Q: What does GW (G0W0 from PBE) give for LiKTe [P4/nmm] (+1.5% biaxial strain in the (001) plane)?
A: The theoretical smallest valence-to-conduction band gap at the same k-point is 3.907 eV.

Task: estimate the DFT (PBE) result for cubic perovskite CsCdF3 [Pm-3m] (+1.2% uniaxial strain along [001]).
Answer: mean atomic volume 19.0 Å^3/atom

Task: estimate the DFT (PBEsol) result for Cu2AsBr [R3m].
Answer: theoretical E_gap 0.00 eV

Task: estimate the DFT (PBEsol) result for GaAl4P5 [R3m].
Answer: elastic stiffness c13 45.95 GPa, elastic stiffness c33 167.8 GPa, elastic stiffness c44 41.39 GPa, Poisson's ratio ν_H in the Hill approximation 0.270, H_V (empirical estimate) 7.094 GPa and longitudinal wave velocity of the polycrystalline aggregate 7.424 km s⁻¹

When unstrained TiBaO3 (P4mm) is measured, the volume is 12.81 Å³/atom (298 K, diffraction).
Task: estimate the r2SCAN+D3(BJ) result for tetragonal TiBaO3 [P4mm] (+2.4% biaxial strain in the (100) plane).
Answer: mean atomic volume 13.2 Å^3/atom

Measurements on TiO2 (anatase, I41/amd) find a smallest direct gap of 3.98 eV (experiment quoted from earlier work).
Q: What does BLYP give for fluorite TiO2 [Fm-3m]?
A: The theoretical smallest valence-to-conduction band gap at the same k-point is 1.776 eV.

Task: estimate the DFT (PBE) result for Al12W [Im-3].
Answer: mean atomic volume 16.8 Å^3/atom

Task: estimate the DFT (PBEsol) result for Al5ScN6 [C2/m] (-1% uniaxial strain along [010]).
Answer: mean atomic volume 8.8 Å^3/atom

In experiments on unstrained LaCuOSe (ZrCuSiAs type, P4/nmm), the band gap is 2.8 eV.
Q: What does DFT (PBEsol) give for LaCuOSe [P4/nmm] (-1.5% biaxial strain in the (110) plane)?
A: The theoretical E_gap is 1.41 eV.

Task: estimate the DFT (PBE) result for VTiBa2S6 [P-3m1] (+1% biaxial strain in the (0001) plane).
Answer: largest local magnetic moment (spin contribution) 0.168 μ_B, E_strain 1.285 meV/atom and mean in-plane stress (negative in compression) 0.982 GPa

Q: What does DFT (PBE) give for a 2D sheet of Ge4SSeTe2 (remark: doubtful)?
A: The EA is 3.85 eV.

Task: estimate the DFT (r2SCAN) result for K3SbBi2O9 [P4/mmm] (remark: doubtful).
Answer: electronic DOS in a window of about ±0.4 eV centered on the Fermi energy 0.149 states/eV per atom